Task: estimate the PBEsol+SOC result for CsRbV2N4 [F-43m].
Answer: Voigt–Reuss–Hill shear modulus 40.76 GPa, isotropic Young's modulus in the Voigt–Reuss–Hill (VRH) scheme 109.1 GPa, frequency of the highest optical mode at Γ in the computed cell 1055 cm^-1, isotropic Poisson ratio (VRH) 0.338, longitudinal wave velocity of the polycrystalline aggregate 6.116 km/s and speed of sound (shear waves, polycrystal) 3.027 km/s

Task: estimate the r2SCAN result for Nb4Co3Ir [I4/mmm].
Answer: lowest optical phonon frequency at Γ (imaginary shown as negative) 53.38 cm^-1

Task: estimate the PBEsol+SOC result for Co3Ga2Ge [Cmmm].
Answer: electronic density of states near the Fermi level (within about 0.2 eV) 0.498 states/eV per atom, largest on-site spin moment 0.526 μ_B and magnitude of the largest atomic orbital magnetic moment 0.024 μ_B

Task: estimate the r2SCAN result for CdZn4SeTe4 [R3m] (+2.4% biaxial strain in the (10-10) plane).
Answer: lowest optical phonon frequency at Γ (imaginary shown as negative) 27.23 cm^-1

Q: What does PBEsol give for SrSnTeO6 [P312]?
A: The single-crystal elastic constant C13 is 51.14 GPa, the single-crystal elastic constant C33 is 99.85 GPa, the single-crystal elastic constant C44 is 39.52 GPa, the isotropic Poisson ratio (VRH) is 0.293, the longitudinal wave velocity of the polycrystalline aggregate is 5.337 km/s and the speed of sound (shear waves, polycrystal) is 2.885 km/s.

Q: What does r2SCAN give for SnHgS2 [R-3m] (remark: without LO-TO splitting)?
A: The highest Γ-point phonon frequency is 346 cm^-1.

Q: What does PBEsol give for CaPt2Sn [P4/mmm]?
A: The cell volume per atom is 19 Å3/atom.

Task: estimate the LDA result for Ba2HfPtO6 [Fm-3m].
Answer: bulk modulus B 198 GPa

Task: estimate the HSE06 result for t-lanthanum vanadate (at 4.5 GPa).
Answer: cell volume per atom 15 Å3/atom
In experiments on LaVO4 (P21/c) at ambient pressure, the volume is 13.90 Å³/atom (293 K, diffraction).

Q: What does r²SCAN+rVV10 give for Ca4TiN4 [P-1]?
A: The cell volume per atom is 16 Å3/atom.
When Ca4TiN4 (P-1) is measured, the volume is 15.77 Å³/atom (diffraction).

Task: estimate the PBEsol result for BaSrPtO3 [C2/m] (remark: doubtful).
Answer: electron effective mass 0.42 m0

Q: What does LDA give for MgAu5Al [P4/mmm] (remark: doubtful: it includes the strain energy of another functional's geometry)?
A: The ΔEf is -0.4 eV per atom.

Task: estimate the MGGAC result for TlGaSSe [R3m].
Answer: computed smallest direct gap 1.034 eV

Q: What does PET-OMAD-S (machine-learned potential) give for C15 NbCr2?
A: The Voigt–Reuss–Hill shear modulus is 20.43 GPa, the isotropic Young's modulus in the Voigt–Reuss–Hill (VRH) scheme is 59.02 GPa, the single-crystal elastic constant C11 is 208.0 GPa, the single-crystal elastic constant C12 is 163.2 GPa, the single-crystal elastic constant C44 is 19.20 GPa and the isotropic Poisson ratio (VRH) is 0.445.
In the lab, it shows a shear modulus of 81.7 GPa (experiment quoted from Thoma et al. 1997), a Young's modulus of 214.8 GPa (experiment quoted from Thoma et al. 1997) and a Poisson's ratio of 0.32 (experiment quoted from Thoma et al. 1997).

Q: What does HSE12s give for Ta2V3Mo [R-3m]?
A: The cell volume per atom is 15 Å3/atom.

Q: What does r²SCAN+D3(BJ) give for A15-type V3Ge?
A: The electronic density of states near the Fermi level (within about 0.4 eV) is 1.184 states/eV per atom.